Relaxed structures from a DFT study of vanadium (V, which isn't a vacancy) on Al's site in LaAlO3 (R-3c)

They can include metastable forms and reference structures, such as a clean host or a free molecule. Learned potentials proposed many of the starting structures, and made any amorphous part.

A periodic cell (Al15La16O48V, charge +2), relaxed in r2SCAN with forces of up to 0.25 eV/Å left:
80
Lattice="-5.3688 3.0997 8.7405 -5.3688 -3.0997 -8.7405 0 -6.1993 8.7405" pbc="T T T"
La -5.375 -3.097 -5.392
Al -2.685 -1.55 -4.369
O -5.227 -4.647 -3.278
O -6.779 -2.445 -3.277
O -4.093 -2.203 -3.271
Al -5.37 -3.099 -2.185
La -5.358 -6.122 -1.111
O -6.654 -3.987 -1.102
O -3.968 -3.773 -1.095
La -7.995 -1.597 -1.117
O -5.49 -1.555 -1.086
La -2.748 -1.577 -1.117
Al -2.686 -4.65 0.001
Al -5.37 0.001 0.002
V -0.003 -0.002 -0.004
O -5.198 -7.772 1.074
O -6.765 -5.562 1.076
O -4.091 -5.304 1.106
O -7.911 -3.096 1.096
La -5.368 -3.107 1.107
O -2.53 -3.073 1.073
O -9.496 -0.9 1.078
O -4.094 -0.89 1.101
O -6.802 -0.654 1.084
O -1.403 -0.608 1.089
Al -5.37 -6.173 2.205
Al -8.032 -1.564 2.204
Al -2.708 -1.563 2.205
O -6.636 -7.114 3.257
O -3.961 -6.854 3.276
O -5.526 -4.651 3.286
La -8.045 -4.647 3.281
La -2.7 -4.647 3.278
O -9.326 -2.452 3.272
O -3.958 -2.462 3.275
O -6.634 -2.196 3.281
O -1.269 -2.194 3.267
O -8.214 -0.006 3.268
La -5.368 -0.003 3.279
O -2.835 -0.007 3.281
Al -5.37 -3.101 4.367
Al -0.001 -3.1 4.372
Al -2.684 1.549 4.372
O -7.91 -6.194 5.462
La -5.378 -6.194 5.46
O -2.527 -6.192 5.471
O -9.474 -4.009 5.479
O -4.106 -3.998 5.458
O -6.78 -3.732 5.466
O -1.414 -3.747 5.474
La -8.046 -1.553 5.459
O -5.213 -1.553 5.453
La -2.695 -1.55 5.457
O -6.778 0.651 5.463
O -4.103 0.911 5.484
Al -8.027 -4.635 6.534
Al -2.713 -4.636 6.536
Al -5.371 -0.03 6.536
O -6.646 -5.31 7.643
La -5.369 -3.106 7.637
O -2.825 -3.101 7.644
O -6.645 -0.905 7.637
O -9.334 -5.585 7.657
O -3.938 -5.547 7.659
O -1.243 -5.289 7.665
O -8.207 -3.128 7.671
O -3.975 -0.643 7.662
O -5.537 1.567 7.667
Al -2.685 -1.55 8.743
O -5.246 -4.643 9.83
O -6.768 -2.424 9.836
O -4.089 -2.212 9.84
La -7.977 -4.621 9.863
La -2.745 -4.602 9.861
La -5.376 -0.067 9.857
Al -5.369 -3.1 10.928
O -6.645 -3.994 12.017
O -3.963 -3.757 12.024
O -5.516 -1.555 12.025
La -5.369 -3.107 14.144

A periodic cell (Al15La16O48V, atomic moments summing to 1.8 μB), relaxed in r2SCAN with forces of up to 0.12 eV/Å left:
80
Lattice="-5.3688 3.0997 8.7405 -5.3688 -3.0997 -8.7405 0 -6.1993 8.7405" pbc="T T T"
La -5.37 -3.095 -5.467
Al -2.686 -1.55 -4.369
O -5.217 -4.639 -3.287
O -6.78 -2.446 -3.28
O -4.096 -2.187 -3.265
Al -5.369 -3.096 -2.189
La -5.367 -6.163 -1.093
O -6.644 -4.004 -1.105
O -3.957 -3.748 -1.093
La -8.045 -1.565 -1.092
O -5.525 -1.555 -1.087
La -2.695 -1.555 -1.094
Al -2.685 -4.65 0.001
Al -5.37 0 0.001
V -0.001 -0.001 0
O -5.151 -7.667 1.122
O -6.783 -5.56 1.078
O -4.093 -5.242 1.126
O -7.873 -3.111 1.101
La -5.372 -3.1 1.099
O -2.509 -3.082 1.066
O -9.454 -0.985 1.121
O -4.13 -0.918 1.11
O -6.801 -0.629 1.087
O -1.483 -0.615 1.142
Al -5.366 -6.172 2.202
Al -8.039 -1.564 2.201
Al -2.705 -1.56 2.2
O -6.643 -7.125 3.258
O -3.951 -6.812 3.311
La -8.057 -4.65 3.279
La -2.677 -4.652 3.284
O -5.559 -4.649 3.29
O -9.303 -2.481 3.293
O -3.943 -2.494 3.271
O -6.62 -2.17 3.282
O -1.255 -2.191 3.266
O -8.232 0.003 3.271
La -5.369 0.008 3.28
O -2.865 -0.019 3.312
Al -5.37 -3.1 4.37
Al -0.001 -3.1 4.371
Al -2.686 1.55 4.371
O -7.872 -6.18 5.43
O -1.436 -3.72 5.449
O -6.788 0.611 5.43
La -5.367 -6.209 5.462
O -2.506 -6.202 5.47
O -9.485 -4.01 5.476
O -4.12 -4.028 5.461
O -6.795 -3.705 5.473
O -5.18 -1.552 5.453
La -8.067 -1.549 5.458
La -2.679 -1.546 5.459
O -4.096 0.924 5.484
Al -8.034 -4.64 6.542
Al -2.701 -4.636 6.542
Al -5.374 -0.028 6.54
O -9.256 -5.584 7.601
O -6.609 -5.283 7.632
O -1.286 -5.213 7.621
La -5.366 -3.101 7.649
O -2.866 -3.088 7.64
O -6.647 -0.958 7.616
O -5.59 1.466 7.621
O -3.939 -5.57 7.655
O -8.23 -3.118 7.676
O -3.956 -0.641 7.663
Al -2.685 -1.55 8.741
La -8.045 -4.641 9.834
O -5.215 -4.646 9.831
La -2.698 -4.635 9.833
O -6.782 -2.451 9.837
O -4.095 -2.195 9.848
La -5.372 -0.037 9.834
Al -5.37 -3.104 10.931
O -6.643 -4.013 12.008
O -3.959 -3.752 12.023
O -5.522 -1.561 12.031
La -5.369 -3.107 14.213

A periodic cell (Al15La16O48V, charge -2), relaxed in r2SCAN with forces of up to 0.15 eV/Å left:
80
Lattice="-5.3688 3.0997 8.7405 -5.3688 -3.0997 -8.7405 0 -6.1993 8.7405" pbc="T T T"
La -5.422 -3.061 -5.474
O -4.169 -2.266 -3.408
O -5.376 -4.652 -3.264
O -6.832 -2.399 -3.163
Al -5.342 -3.101 -2.17
O -3.869 -3.777 -1.197
La -5.413 -6.275 -1.072
La -8.053 -1.559 -1.123
O -5.362 -1.545 -1.089
O -6.569 -3.943 -0.97
La -2.553 -1.453 -1.043
Al -2.69 -4.641 0.003
V -0.016 -0.005 0.006
O -4.185 -5.333 0.982
O -6.863 -0.695 0.961
O -8.07 -3.097 1.092
La -5.37 -3.083 1.067
O -2.686 -3.081 1.102
O -1.578 -0.621 1.113
O -5.472 -7.682 1.195
O -6.873 -5.458 1.234
O -4.21 -0.851 1.246
O -9.484 -0.88 1.29
Al -5.394 -6.162 2.218
Al -8.031 -1.555 2.21
Al -2.72 -1.545 2.224
O -6.554 -2.243 3.144
O -3.907 -6.888 3.179
O -1.198 -2.22 3.177
La -2.667 -4.666 3.265
La -8.08 -4.642 3.286
O -5.359 -4.636 3.291
O -8.018 0.006 3.291
La -5.388 0.028 3.268
O -2.711 0.002 3.327
O -6.606 -7.009 3.425
O -9.236 -2.413 3.423
O -3.879 -2.418 3.416
Al -2.693 -7.743 4.373
Al -5.377 -3.095 4.374
Al -0.007 -3.094 4.375
O -6.873 -3.775 5.334
O -1.518 -3.772 5.323
O -4.15 0.819 5.315
O -8.045 -6.194 5.428
La -5.361 -6.222 5.477
O -2.732 -6.193 5.455
O -5.396 -1.552 5.455
La -8.086 -1.527 5.482
La -2.674 -1.541 5.468
O -9.555 -3.965 5.574
O -4.198 -3.945 5.604
O -6.843 0.7 5.563
Al -8.037 -4.643 6.526
Al -2.72 -4.631 6.539
Al -5.354 -0.027 6.526
O -6.547 -5.337 7.506
O -1.27 -5.313 7.455
O -3.876 -0.73 7.512
O -5.268 1.5 7.535
O -8.059 -3.102 7.646
O -9.182 -5.552 7.653
La -5.378 -3.095 7.679
O -2.676 -3.092 7.657
O -3.895 -5.488 7.786
O -6.566 -0.846 7.764
Al -5.376 -6.194 8.745
Al -2.691 -1.544 8.742
O -4.178 -2.247 9.72
La -8.189 -4.725 9.8
O -5.398 -4.642 9.837
La -5.333 0.083 9.816
La -2.705 -4.631 9.868
O -6.881 -2.409 9.943
Al -5.41 -3.085 10.918
O -3.921 -3.788 11.911
O -5.377 -1.534 12.01
O -6.583 -3.924 12.154
Al -2.692 -4.645 13.115
La -5.326 -3.118 14.217

A periodic cell (Al15La16O48V, charge -2, atomic moments summing to 2.1 μB), relaxed in r2SCAN with forces of up to 0.16 eV/Å left:
80
Lattice="-5.3688 3.0997 8.7405 -5.3688 -3.0997 -8.7405 0 -6.1993 8.7405" pbc="T T T"
La -5.367 -3.087 -5.499
Al -2.685 -1.55 -4.369
O -4.113 -2.293 -3.356
O -6.789 -2.484 -3.289
O -5.28 -4.715 -3.183
Al -5.369 -3.101 -2.184
O -5.465 -1.494 -1.176
La -5.36 -6.211 -1.084
O -3.937 -3.701 -1.081
La -8.079 -1.517 -1.084
La -2.654 -1.537 -1.07
O -6.624 -3.92 -1.018
Al -2.685 -4.65 0.001
Al -5.37 -0.001 0.001
V -0.001 0 0.001
O -4.112 -5.365 1.021
O -6.81 -0.718 1.002
O -6.802 -5.602 1.067
La -5.379 -3.106 1.078
O -9.435 -1.046 1.139
O -4.163 -0.957 1.114
O -1.542 -0.756 1.053
O -7.923 -3.189 1.204
O -2.604 -3.177 1.19
O -5.248 -7.744 1.275
Al -5.369 -6.174 2.206
Al -8.032 -1.564 2.203
Al -2.711 -1.563 2.204
O -5.481 -4.571 3.178
O -8.161 0.081 3.176
O -2.789 0.058 3.211
O -3.937 -6.765 3.333
La -8.066 -4.657 3.277
La -2.664 -4.645 3.279
O -1.24 -2.153 3.284
O -6.604 -2.128 3.292
La -5.368 0.028 3.269
O -6.637 -6.997 3.368
O -9.28 -2.385 3.39
O -3.926 -2.379 3.376
Al -5.37 -3.1 4.371
Al -0.001 -3.1 4.371
Al -2.686 1.55 4.371
O -6.813 -3.821 5.368
O -1.458 -3.816 5.352
O -6.803 0.565 5.41
O -4.102 0.796 5.375
O -7.949 -6.257 5.531
La -5.37 -6.228 5.475
O -4.135 -4.07 5.451
O -9.5 -4.047 5.458
La -8.073 -1.556 5.464
La -2.67 -1.544 5.466
O -2.577 -6.28 5.567
O -5.257 -1.629 5.565
Al -8.029 -4.637 6.538
Al -2.707 -4.636 6.539
Al -5.371 -0.026 6.536
O -2.819 -3.01 7.538
O -5.492 1.544 7.468
O -6.576 -5.243 7.629
O -1.304 -5.156 7.602
O -8.136 -3.022 7.552
O -3.93 -5.48 7.74
O -9.198 -5.444 7.689
La -5.362 -3.094 7.666
O -6.628 -0.834 7.721
O -3.937 -0.598 7.675
Al -2.685 -1.55 8.741
La -8.089 -4.663 9.812
La -2.659 -4.68 9.825
O -6.803 -2.5 9.824
O -4.115 -2.279 9.761
La -5.381 0.011 9.826
O -5.275 -4.707 9.919
Al -5.37 -3.099 10.926
O -5.458 -1.484 11.925
O -3.949 -3.716 12.03
O -6.626 -3.908 12.097
La -5.369 -3.115 14.239

A periodic cell (Al15La16O48V, charge -1, atomic moments summing to 2.7 μB), relaxed in r2SCAN with forces of up to 0.17 eV/Å left:
80
Lattice="-5.3688 3.0997 8.7405 -5.3688 -3.0997 -8.7405 0 -6.1993 8.7405" pbc="T T T"
La -5.366 -3.097 -5.508
Al -2.685 -1.55 -4.369
O -5.218 -4.641 -3.284
O -6.778 -2.445 -3.279
O -4.092 -2.19 -3.259
Al -5.369 -3.099 -2.185
La -5.375 -6.21 -1.076
O -6.64 -4.018 -1.106
O -3.954 -3.741 -1.089
O -5.536 -1.557 -1.085
La -8.066 -1.543 -1.074
La -2.67 -1.542 -1.079
Al -2.685 -4.65 0.001
Al -5.369 -0.001 0
V -0.001 0 0
O -6.788 -5.571 1.073
O -4.091 -5.229 1.137
O -7.852 -3.124 1.113
La -5.374 -3.104 1.088
O -2.504 -3.087 1.066
O -4.147 -0.925 1.119
O -6.794 -0.62 1.09
O -5.139 -7.644 1.154
O -9.417 -1.019 1.155
O -1.536 -0.616 1.175
Al -5.367 -6.165 2.209
Al -8.026 -1.569 2.21
Al -2.714 -1.566 2.208
O -6.649 -7.133 3.255
O -3.955 -6.8 3.327
La -8.069 -4.66 3.274
La -2.663 -4.656 3.283
O -5.58 -4.648 3.291
O -9.288 -2.491 3.311
O -3.94 -2.511 3.27
O -6.607 -2.156 3.286
O -1.248 -2.191 3.266
O -8.232 0.009 3.273
La -5.374 0.024 3.28
O -2.882 -0.029 3.332
Al -5.37 -3.1 4.371
Al -0.001 -3.1 4.371
Al -2.685 1.55 4.371
O -7.855 -6.17 5.41
O -1.45 -3.71 5.432
O -6.785 0.6 5.415
La -5.361 -6.222 5.466
O -2.505 -6.208 5.469
O -9.491 -4.009 5.476
O -4.132 -4.042 5.456
O -6.8 -3.688 5.473
O -5.159 -1.553 5.452
La -8.078 -1.544 5.461
La -2.669 -1.54 5.469
O -4.089 0.932 5.488
Al -8.025 -4.634 6.534
Al -2.714 -4.631 6.532
Al -5.372 -0.035 6.532
O -9.203 -5.583 7.566
O -6.594 -5.275 7.624
O -1.322 -5.18 7.585
O -2.887 -3.076 7.629
O -6.648 -0.97 7.606
O -5.601 1.443 7.588
O -3.944 -5.579 7.653
O -8.236 -3.113 7.676
La -5.366 -3.098 7.656
O -3.952 -0.63 7.67
Al -2.685 -1.55 8.742
La -8.073 -4.658 9.82
La -2.674 -4.657 9.815
O -5.205 -4.644 9.828
O -6.786 -2.459 9.832
O -4.1 -2.181 9.848
La -5.364 0.013 9.819
Al -5.37 -3.1 10.927
O -6.648 -4.01 12
O -3.96 -3.754 12.02
O -5.521 -1.558 12.026
La -5.371 -3.106 14.248

A periodic cell (Al15La16O48V, charge +1, atomic moments summing to 0.9 μB), relaxed in r2SCAN with forces of up to 0.24 eV/Å left:
80
Lattice="-5.3688 3.0997 8.7405 -5.3688 -3.0997 -8.7405 0 -6.1993 8.7405" pbc="T T T"
La -5.385 -3.099 -5.421
Al -2.685 -1.55 -4.369
O -5.219 -4.643 -3.284
O -6.778 -2.444 -3.277
O -4.09 -2.193 -3.265
Al -5.367 -3.097 -2.187
La -5.355 -6.15 -1.099
O -6.647 -4 -1.105
O -3.966 -3.768 -1.095
La -8.016 -1.575 -1.111
O -5.506 -1.559 -1.083
La -2.722 -1.572 -1.095
Al -2.685 -4.649 0.001
Al -5.37 0 0.001
V -0.002 -0.001 0
O -5.174 -7.706 1.094
O -6.774 -5.547 1.086
O -4.09 -5.268 1.12
O -7.901 -3.093 1.089
La -5.364 -3.097 1.112
O -2.519 -3.076 1.065
O -9.494 -0.914 1.083
O -4.12 -0.903 1.111
O -6.811 -0.636 1.083
O -1.457 -0.605 1.136
Al -5.369 -6.173 2.203
Al -8.038 -1.56 2.198
Al -2.71 -1.56 2.204
O -6.644 -7.121 3.254
O -3.959 -6.833 3.297
O -5.546 -4.653 3.297
La -8.055 -4.646 3.29
La -2.688 -4.642 3.28
O -9.325 -2.459 3.265
O -3.955 -2.486 3.271
O -6.633 -2.189 3.279
O -1.271 -2.2 3.274
O -8.231 -0.004 3.267
La -5.366 -0.005 3.277
O -2.857 -0.016 3.307
Al -5.369 -3.1 4.371
Al -0.001 -3.101 4.371
Al -2.685 1.55 4.371
O -7.885 -6.185 5.436
O -5.195 -1.547 5.445
O -6.779 0.634 5.444
La -5.378 -6.197 5.464
O -2.512 -6.195 5.475
O -9.468 -3.998 5.47
O -4.106 -4.014 5.462
O -6.785 -3.714 5.47
O -1.415 -3.736 5.479
La -8.048 -1.556 5.46
La -2.692 -1.555 5.453
O -4.096 0.923 5.488
Al -8.03 -4.64 6.539
Al -2.701 -4.639 6.544
Al -5.371 -0.028 6.539
O -9.281 -5.595 7.608
O -6.618 -5.296 7.631
La -5.369 -3.103 7.628
O -6.648 -0.934 7.622
O -5.564 1.506 7.649
O -3.928 -5.565 7.658
O -1.247 -5.284 7.662
O -8.217 -3.124 7.677
O -2.835 -3.107 7.654
O -3.964 -0.652 7.656
Al -2.685 -1.55 8.742
La -8.012 -4.629 9.839
O -5.231 -4.64 9.824
O -6.773 -2.433 9.834
O -4.091 -2.203 9.846
La -5.38 -0.057 9.843
La -2.723 -4.625 9.855
Al -5.373 -3.102 10.929
O -6.649 -4.007 12.008
O -3.964 -3.758 12.021
O -5.523 -1.558 12.027
La -5.358 -3.095 14.167

A periodic cell (Al39La40O120V, charge +2), relaxed in r2SCAN:
200
Lattice="-2.6844 -4.6495 13.1107 8.0532 7.7492 8.7405 -13.4219 1.5498 4.3702" pbc="T T T"
V 0.001 -0.001 0
O -2.835 -0.004 3.267
O -1.257 2.172 3.256
O 1.414 2.454 3.263
La -0.001 -0.002 3.358
Al -2.686 1.547 4.369
Al -8.055 1.552 4.369
La -2.692 -1.552 5.474
O -6.796 0.641 5.465
O -1.419 0.635 5.46
O -9.496 0.911 5.453
O -4.105 0.907 5.459
O 1.259 0.91 5.457
O -7.915 3.102 5.462
La -5.371 3.099 5.463
O -2.521 3.099 5.452
La -0.004 3.105 5.475
O 2.836 3.101 5.452
Al -10.712 -0.013 6.575
Al -5.369 -0.001 6.556
Al 0 0 6.567
Al -2.684 4.649 6.555
Al 2.674 4.642 6.551
O -6.632 -0.912 7.648
O -9.311 -0.637 7.65
O -10.909 1.548 7.63
O -5.523 1.546 7.648
O -0.159 1.548 7.65
La -2.688 1.551 7.645
O -9.321 3.738 7.639
O -3.947 3.734 7.64
O 1.417 3.739 7.643
O -6.632 4.005 7.646
O -1.265 4.01 7.649
O 4.101 3.999 7.643
La 5.3 6.164 7.621
O -1.261 -0.917 7.654
O -3.947 -0.645 7.65
La -8.037 1.549 7.655
Al -8.053 -1.55 8.741
Al -2.683 -1.551 8.744
Al -10.74 3.1 8.738
Al -5.365 3.097 8.736
Al 0.001 3.1 8.739
O -4.1 -2.196 9.849
O -13.266 0.005 9.828
La -10.731 -0.002 9.844
O -7.896 -0.001 9.833
La -5.373 0.005 9.825
O -2.528 -0.005 9.841
La 0.006 0.016 9.828
O -9.474 2.19 9.825
O -4.101 2.188 9.828
O 1.27 2.194 9.829
O -6.785 2.457 9.834
O -1.416 2.458 9.835
La -8.058 4.638 9.824
O -5.204 4.645 9.825
La -2.673 4.64 9.821
O 0.155 4.649 9.833
La 2.675 4.64 9.835
O -1.42 6.845 9.839
O 3.965 6.841 9.83
O 1.271 7.104 9.831
O 6.648 7.139 9.82
O -1.426 -2.473 9.853
Al -8.053 1.549 10.925
Al 2.685 1.549 10.926
Al -2.684 1.562 10.921
Al -5.366 6.168 10.904
Al 0.012 6.193 10.92
Al 5.343 6.181 10.946
O -3.918 -3.739 12.035
O -10.89 -1.55 12.02
O -5.513 -1.562 12.022
O -0.17 -1.571 12.033
La -13.411 -1.547 12.008
La -8.061 -1.542 12.014
La -2.679 -1.472 11.994
O -9.318 0.641 12.014
O -3.953 0.65 12.017
O 1.41 0.631 12.01
O -12 0.911 12.016
O -6.634 0.902 12.021
O -1.277 0.898 12.022
La -10.733 3.1 12.02
O -8.205 3.099 12.018
La -5.37 3.084 12.012
O -2.842 3.109 12.013
La 0 3.099 12.02
O 2.523 3.093 12.023
O -6.629 5.298 12.016
O -1.273 5.306 12.016
O 4.102 5.276 12.019
O -3.961 5.579 12.028
O 1.419 5.553 12.018
La -2.619 7.706 11.992
O -0.145 7.749 12.015
La 2.674 7.746 12.025
O -5.544 7.773 12.038
Al -10.735 0.005 13.11
Al -5.368 -0.002 13.112
Al -0.002 0.001 13.113
Al -8.051 4.648 13.108
Al 2.682 4.644 13.111
Al -2.684 4.651 13.11
La -10.725 -3.099 14.195
O -7.908 -3.1 14.206
La -5.433 -3.058 14.23
O -2.509 -3.124 14.185
O -9.472 -0.904 14.203
O -4.092 -0.93 14.194
O -6.78 -0.656 14.206
O -12.154 -0.627 14.203
O -1.425 -0.65 14.205
O -5.211 1.54 14.209
O -10.576 1.556 14.198
La -8.052 1.55 14.203
La -2.684 1.565 14.209
O 0.151 1.55 14.203
La 2.679 1.55 14.202
O -1.419 3.747 14.2
O 3.948 3.739 14.205
O -6.776 3.75 14.199
O -9.463 4.018 14.212
O -4.099 3.999 14.205
O 1.266 4.008 14.208
La -5.374 6.121 14.227
O -7.882 6.22 14.189
O -2.539 6.211 14.2
La 0.009 6.189 14.207
O 2.838 6.199 14.202
O -4.135 8.388 14.187
Al -13.395 -1.533 15.276
Al -8.064 -1.544 15.301
Al -2.686 -1.519 15.317
Al -5.369 3.087 15.301
Al 0 3.101 15.296
O -14.7 -2.491 16.403
O -9.323 -2.456 16.39
O -12.016 -2.192 16.39
O -6.633 -2.197 16.382
La -10.727 0.011 16.386
O -8.208 0 16.389
La -5.38 0.009 16.401
O -2.849 0.005 16.396
La 0.004 0.01 16.395
O -6.638 2.191 16.386
O -1.268 2.192 16.387
O -9.323 2.455 16.392
O -3.952 2.461 16.394
O 1.421 2.459 16.396
La -8.061 4.633 16.393
La -2.68 4.644 16.398
O -0.158 4.649 16.389
O 5.213 4.644 16.395
O -5.525 4.654 16.38
La 2.677 4.651 16.378
O -3.953 6.846 16.373
O -6.627 7.122 16.369
Al -8.054 1.55 17.482
Al 2.688 1.548 17.484
Al -2.688 1.552 17.485
Al -5.37 6.2 17.478
La -13.352 -1.516 18.601
O -6.788 0.639 18.572
O -1.42 0.644 18.574
O -12.153 0.65 18.578
O -9.47 0.91 18.578
O -4.105 0.916 18.581
O 1.268 0.911 18.582
O -7.894 3.101 18.571
La -5.368 3.099 18.576
O -2.529 3.104 18.573
La -0.013 3.1 18.567
O 2.857 3.1 18.592
O -4.106 5.294 18.571
O 1.259 5.287 18.572
O -6.791 5.567 18.567
O -1.421 5.561 18.573
Al 2.659 4.662 19.647
Al -10.727 0.007 19.671
Al -8.052 4.649 19.654
Al -2.683 4.65 19.666
La -8.049 1.544 20.746
O -10.889 1.548 20.768
O -0.138 1.547 20.759
O -5.532 1.55 20.769
La -2.683 1.552 20.757
O -9.311 3.739 20.765
O -3.948 3.742 20.762
O 1.444 3.738 20.769
O -6.634 4.015 20.762
O -1.256 4.007 20.756
Al -5.367 3.102 21.852
Al 0.002 3.097 21.852
La -8.052 4.652 22.866
O -9.467 2.195 22.958
O -6.795 2.477 22.966
O -5.217 4.653 22.955

A periodic cell (Al39La40O120V, atomic moments summing to 1.8 μB), relaxed in r2SCAN:
200
Lattice="-2.6844 -4.6495 13.1107 8.0532 7.7492 8.7405 -13.4219 1.5498 4.3702" pbc="T T T"
V 0 0 0
La -5.372 0.001 3.28
O -2.867 -0.008 3.299
La -0.003 0.004 3.277
O -1.266 2.182 3.275
O 1.426 2.49 3.302
Al -8.052 1.552 4.37
Al -2.687 1.551 4.372
La -2.684 -1.549 5.466
O -6.794 0.635 5.466
O -1.423 0.637 5.463
O -9.479 0.918 5.46
O -4.111 0.93 5.471
O 1.261 0.916 5.465
O -7.888 3.101 5.464
La -5.369 3.101 5.463
O -2.519 3.104 5.459
La 0 3.099 5.465
O 2.855 3.097 5.472
Al -5.368 0.002 6.555
Al -0.001 0 6.555
Al -2.684 4.649 6.555
Al 2.683 4.647 6.556
O -6.625 -0.92 7.648
O -1.261 -0.916 7.646
O -3.94 -0.63 7.641
O -0.162 1.549 7.65
O -10.907 1.553 7.647
La -8.053 1.555 7.646
La -2.684 1.551 7.645
O -9.317 3.735 7.644
O -3.948 3.728 7.639
O 1.42 3.735 7.646
La 5.358 6.187 7.646
O -9.305 -0.627 7.652
O -5.537 1.549 7.653
O -6.633 4.015 7.651
O -1.264 4.013 7.65
O 4.104 4.015 7.652
Al -8.053 -1.55 8.741
Al -2.686 -1.548 8.74
Al -10.739 3.102 8.742
Al -5.367 3.099 8.738
Al 0 3.1 8.74
O -1.425 -2.463 9.834
O -4.121 -2.169 9.819
O -13.262 0.003 9.828
La -10.742 0.001 9.834
O -7.885 -0.001 9.835
La -5.372 0.005 9.829
O -2.521 0.003 9.833
La 0 0.006 9.83
O -9.475 2.181 9.828
O -4.104 2.185 9.828
O 1.263 2.188 9.832
O -6.791 2.468 9.838
O -1.419 2.465 9.834
La -8.057 4.642 9.831
O -5.192 4.644 9.823
La -2.679 4.646 9.829
O 0.163 4.65 9.831
La 2.681 4.644 9.833
O -1.423 6.833 9.835
O 3.926 6.825 9.843
O 1.255 7.117 9.831
O 6.576 7.12 9.873
Al -5.384 -3.085 10.913
Al -8.057 1.549 10.927
Al -2.683 1.555 10.922
Al 2.685 1.55 10.925
Al -5.373 6.171 10.909
Al 0.002 6.198 10.924
Al 5.349 6.19 10.94
O -3.972 -3.668 11.995
O -10.904 -1.555 12.024
La -8.06 -1.547 12.016
O -5.554 -1.532 12.009
La -2.681 -1.516 12.018
O -0.167 -1.547 12.025
O -9.319 0.627 12.013
O -3.95 0.642 12.015
O 1.422 0.633 12.011
O -12 0.914 12.015
O -6.637 0.925 12.025
O -1.263 0.915 12.018
La -10.742 3.099 12.018
O -8.236 3.089 12.025
La -5.367 3.091 12.015
O -2.843 3.097 12.018
La 0.002 3.099 12.019
O 2.519 3.096 12.024
O -6.638 5.242 11.998
O -1.259 5.284 12.015
O 4.107 5.269 12.018
O -3.942 5.552 12.02
O 1.424 5.562 12.016
O -5.577 7.667 11.989
La -2.672 7.729 12.015
O -0.161 7.748 12.019
Al -10.739 0.001 13.11
Al -5.376 0.006 13.111
Al 0.004 0.009 13.113
Al -8.057 4.641 13.109
Al -2.677 4.643 13.111
Al 2.686 4.648 13.112
O -7.892 -3.098 14.202
La -5.38 -3.08 14.206
O -2.476 -3.018 14.232
O -9.478 -0.913 14.205
O -4.111 -0.902 14.201
O -12.161 -0.619 14.203
O -6.794 -0.635 14.206
O -1.415 -0.593 14.223
O -10.571 1.554 14.198
La -8.055 1.55 14.202
O -5.21 1.553 14.204
La -2.686 1.559 14.206
O 0.182 1.561 14.196
La 2.689 1.551 14.204
O -6.79 3.735 14.203
O -1.416 3.725 14.196
O 3.947 3.736 14.206
O -9.475 4.017 14.211
O -4.102 4.007 14.207
O 1.266 4.023 14.209
O -7.886 6.197 14.196
La -5.373 6.165 14.203
O -2.5 6.181 14.213
La 0.007 6.197 14.204
O 2.85 6.205 14.198
O -4.081 8.317 14.226
Al -13.402 -1.54 15.281
Al -8.056 -1.548 15.298
Al -2.681 -1.521 15.312
Al -5.37 3.095 15.299
Al 0.004 3.101 15.295
Al -2.669 7.734 15.308
O -14.629 -2.47 16.348
O -9.309 -2.468 16.39
O -11.98 -2.176 16.378
O -6.63 -2.184 16.386
La -10.733 0.005 16.389
O -8.215 0 16.391
La -5.375 0.003 16.39
O -2.861 0.005 16.398
La 0.004 0.007 16.389
O -6.634 2.184 16.387
O -1.262 2.182 16.383
O -9.316 2.462 16.39
O -3.949 2.465 16.393
O 1.422 2.469 16.393
La -8.052 4.645 16.39
O -5.532 4.646 16.389
La -2.681 4.644 16.393
La 2.689 4.649 16.387
O 5.209 4.647 16.393
O -0.168 4.651 16.386
O -3.932 6.819 16.402
O -6.628 7.112 16.388
Al -8.053 1.55 17.482
Al 2.686 1.547 17.479
Al -2.686 1.55 17.483
Al -5.368 6.197 17.481
La -13.411 -1.538 18.574
O -12.157 0.635 18.568
O -6.789 0.637 18.571
O -1.42 0.634 18.571
O -9.473 0.915 18.576
O -4.106 0.921 18.582
O 1.264 0.914 18.577
O -7.891 3.101 18.572
La -5.369 3.099 18.577
O -2.516 3.1 18.569
La -0.002 3.096 18.574
O 2.853 3.097 18.575
O -4.113 5.28 18.58
O 1.252 5.276 18.569
O -6.792 5.566 18.575
O -1.428 5.57 18.573
Al -10.736 0.003 19.665
Al -8.052 4.65 19.667
Al -2.686 4.647 19.666
O -10.908 1.553 20.749
O -3.942 3.72 20.75
O -5.534 1.545 20.762
La -2.684 1.548 20.758
O -0.164 1.548 20.758
La -8.053 1.55 20.757
O -9.314 3.734 20.757
O 1.425 3.731 20.761
O -6.631 4.012 20.759
O -1.26 4.014 20.756
La -5.37 6.199 20.756
Al -5.366 3.099 21.849
Al -0.001 3.097 21.851
O -9.479 2.16 22.919
O -6.787 2.468 22.947
La -8.05 4.646 22.945
La -2.681 4.647 22.941
O -5.186 4.658 22.922
